Computed values

Q: What does SevenNet-l3i5+D3(BJ) (machine-learned potential) give for Ga6TeSe5 in Cm?
A: The cell volume per atom is 25.6 A^3/atom.

Q: What does PBEsol give for CdHg4STe4 in Cm?
A: The cell volume per atom is 32.5 A^3/atom.

Q: What does PBEsol give for Si4Ge3C in P-43m?
A: The cell volume per atom is 17.9 A^3/atom.

Q: What does PBEsol give for chalcopyrite MgSnAs2 in I-42d?
A: The cell volume per atom is 27.6 A^3/atom.

Task: estimate the PET-MAD-S 1.6 (machine-learned potential) result for AgMg2GaSe2S2 in Pmn21.
Answer: cell volume per atom 23.9 A^3/atom

Q: What does PBEsol give for CdZn2S2Se in P3m1?
A: The cell volume per atom is 22.0 A^3/atom.

Q: What does r²SCAN give for zinc blende SiGe in F-43m?
A: The cell volume per atom is 21.4 A^3/atom.

Q: What does LDA give for GaCCl in P-3m1?
A: The cell volume per atom is 14.6 A^3/atom.

Task: estimate the PBE result for tetragonal strontium titanium trioxide in I4/mcm.
Answer: cell volume per atom 12.3 A^3/atom
In the lab, SrTiO3 (I4/mcm) shows a volume of 11.84 Å³/atom (diffraction).

Q: What does PBE give for SnGeSi6O16 in C2/m?
A: The cell volume per atom is 8.8 A^3/atom.

Task: estimate the PBE result for B2 ZrRu.
Answer: cell volume per atom 17.5 A^3/atom
Experiment gives ZrRu (Pm-3m) a volume of 17.16 Å³/atom (diffraction).

Task: estimate the LDA result for orthorhombic zinc monoantimonide in Pbca.
Answer: cell volume per atom 23.5 A^3/atom
Experimentally, it has a volume of 24.41 Å³/atom (diffraction).

Task: estimate the LDA result for Ca3ZnO4 in P-43m.
Answer: cell volume per atom 15.2 A^3/atom

Task: estimate the PBE result for Au3CuSn4 in C2/m.
Answer: cell volume per atom 22.7 A^3/atom

Task: estimate the PBEsol result for NbSiAs in P4/nmm.
Answer: cell volume per atom 15.8 A^3/atom
Experimentally, NbSiAs (P4/nmm) has a volume of 16.04 Å³/atom (diffraction).

Task: estimate the PBEsol result for PdSe2 (palladium diselenide) in Pa-3.
Answer: cell volume per atom 19.4 A^3/atom
Experimentally, PdSe2 (Pbca) has a volume of 21.20 Å³/atom (diffraction).